DFT results

* 3R-WS₂ (No. 160), free-standing 2D crystal, layer count 5: PBE+D3(BJ) (remark: doubtful) ionization potential 4.84 eV [experiment: WS2 (R3m): ionisation energy 5.74 eV (film, 1 layer)]
* rhombohedral Bi₂Te₂Se (No. 166), free-standing 2D crystal, thickness 1 layer: PBE0@PBE ionization potential 6.00 eV
* rhombohedral ZnSiN₂ (No. 160), (112̄0) face, 9.3 Å thick: PBEsol+D3(BJ) ionization potential 5.43 eV
* beta-Si₃N₄, (0001) face, 5.8 Å thick: DFT (PBE) ionization potential 6.17 eV
* CuInTe2 (I-42d), (110) surface, 8.7 Å film: DFT-LDA ionization potential 4.86 eV
* trigonal GeSSe (No. 156), free-standing 2D crystal, thickness 1 layer: RPBE+D3 (remark: doubtful) ionization potential 5.59 eV
* orthorhombic CsAuO (No. 63), (100) face, 8.7 Å thick: DFT (PBEsol) ionization potential 2.97 eV
* chalcopyrite LiInTe2 (I-42d), (110) surface, 9.2 Å film: DFT (PBE) ionization potential 5.60 eV
* In₂TeSe, free-standing 2D crystal: DFT (PBEsol) (remark: doubtful) ionization potential 5.62 eV
* monoclinic WMoO₄ (No. 8), free-standing 2D crystal, layer count 3: DFT (PBE) ionization potential 6.39 eV
* orthorhombic ZnGeN₂, (100) face, 13.6 Å thick: HSE06@PBE ionization potential 6.44 eV
* tetragonal BiCuSeO (No. 129), (100) face, 7.9 Å thick: PBE+D3 ionization potential 4.34 eV
* Ag2O, (111) film, about 11 Å thick: DFT (PBE) ionization potential 4.97 eV
* rhombohedral In₂SeS (No. 160), free-standing 2D crystal, layer count 2: r2SCAN+D4 ionization potential 6.01 eV
* trigonal ZrSSe (No. 156), free-standing 2D crystal, layer count 2: HSE06@PBE (remark: doubtful: the k-mesh, or the interpolation on it, may be too coarse) ionization potential 6.13 eV
* tetragonal Pb₂SSe (No. 129), (100) face, 6.4 Å thick: HSE06@PBE ionization potential 4.89 eV
* beta-GaAlO₃, (001) face, 11.2 Å thick: DFT (PBE) ionization potential 6.96 eV
* tetragonal LiInO₂, (100) face, 6.5 Å thick: DFT (r2SCAN) ionization potential 5.59 eV
* CuPt-ordered GaAlAs₂, (112̄0) face, 6.0 Å thick: DFT (PBEsol) ionization potential 5.20 eV
* tetragonal SnF₂ (No. 92), (001) face, 8.5 Å thick: DFT (PBE) ionization potential 5.93 eV
* W2S3Se (Cm), sheet, 3 layers: hybrid DFT (HSE06) (remark: doubtful) ionization potential 4.81 eV
* SnSe2, sheet: DFT-LDA ionization potential 6.12 eV
* orthorhombic HfGeTe₄ (No. 36), (110) face, 11.5 Å thick: DFT (r2SCAN) ionization potential 4.93 eV
* tetragonal WO₃ (No. 130), (100) face, 13.2 Å thick: DFT (PBE) ionization potential 8.67 eV